Computed values

When rhombohedral Al4C3 (+3.6% (11-20) biaxial strain, out-of-plane dimension fixed) is calculated with DFT (r2SCAN), the computed band gap is 1.46 eV. Experiment gives unstrained Al4C3 (R-3m) a band gap of 2.3 eV (single crystal, optical absorption).

We ran DFT (LDA) on ordered SrI0.25Cl1.75 (Pm) and found that its mean atomic volume is 24.8 Å³ per atom.

When MnCoNiAl (P4mm) (shear strain of +2.25% between the [110] and [001] directions) is calculated with DFT (r2SCAN), the DOS within ~0.2 eV of E_F is 0.348 states/eV per atom, the mean carrier speed at the Fermi energy is 4.563 10⁵ m/s, the spin polarisation near the Fermi level is 16.03 % and the maximum spin magnetic moment on a single atom is 3.456 μ_B.

When TaTe2 (Pa-3) is calculated with DFT (LDA), the mean atomic volume is 25.8 Å³ per atom. Experimentally, TaTe2 (C2/m) has a volume of 26.32 Å³/atom (diffraction).

We ran GFN1-xTB (tight binding) on famatinite Ga0.75Al0.25As (under biaxial strain of +1.5% in the (100) plane) (remark: without LO-TO splitting) and found that its top zone-centre optical mode is 315 cm-1.

When PdNi (Imma) is calculated with DFT (LDA), the DOS within ~0.4 eV of E_F is 1.526 states/eV per atom, the spin polarisation near the Fermi level is -55.30 % and the maximum spin magnetic moment on a single atom is 0.837 μ_B.

We ran PET-OMAD-S (machine-learned potential) on Ag2I3 (R-3c) and found that its mean atomic volume is 30.2 Å³ per atom.

We ran DFT (r2SCAN) on CuZnS2 (P3m1) (under biaxial strain of +1% in the (0001) plane) and found that its mean atomic volume is 18.7 Å³ per atom.

When In5NP3As (Cc) (Cc atomic arrangement with 47% mixed pairs) is calculated with hybrid DFT (HSE06) (remark: doubtful: it includes the strain energy of another functional's geometry), the energy relative to the ordered Cm structure is 0.439 meV/atom.

When BeZnO2 (I-42d) is calculated with SevenNet-0 (machine-learned potential), the E_form is -2.10 eV per atom.

We ran DFT-PBEsol on LaGaO3 (Pm-3m) (at a pressure of 2 GPa) and found that its mean atomic volume is 11.5 Å³ per atom. Experimentally, LaGaO3 (Pnma) at ambient pressure has a volume of 11.74 Å³/atom (diffraction).

When Cd3HgSTe3 (Pmm2) is calculated with DFT-PBEsol, the mean atomic volume is 31.7 Å³ per atom.

When Ba2LaVO6 (C2/m) is calculated with SevenNet-0 (machine-learned potential) (remark: without LO-TO splitting), the top zone-centre optical mode is 710 cm-1.

We ran DFT-PBEsol on AuCs (Pm-3m) and found that its computed band gap is 0.77 eV. As measured, it has an optical gap of 2.5 eV (strong excitonic absorption threshold, weaker absorption at lower energies, optical absorption).

When ScInN2 (R-3m) (-1% biaxial strain in the (0001) plane) is calculated with DFT (r2SCAN), the strain energy is 3.511 meV/atom and the average in-plane stress (σ_xx + σ_yy)/2 (tensile > 0) is -4.774 GPa.

We ran PW91 on CuTlO2 (P63/mmc) and found that its E_form is -0.56 eV per atom.